DFT results

r2SCAN+D4 predicts that monoclinic OsGe₂ (space group C2/m) has a volume of 16 Å3/atom.
r2SCAN gives hexagonal La₂O₂S a volume of 20 Å3/atom. Experimentally, it has a volume of 19.70 Å³/atom (diffraction).
vdW-DF-cx predicts that claudetite (As₂O₃) (space group P2₁/c) has a volume of 15 Å3/atom. In experiments on As2O3 (P21/c), the volume is 15.30 Å³/atom (diffraction).
vdW-DF2 predicts that rock salt AgCl has a volume of 24 Å3/atom. Experimentally, AgCl (Fm-3m) has a volume of 21.33 Å³/atom (diffraction).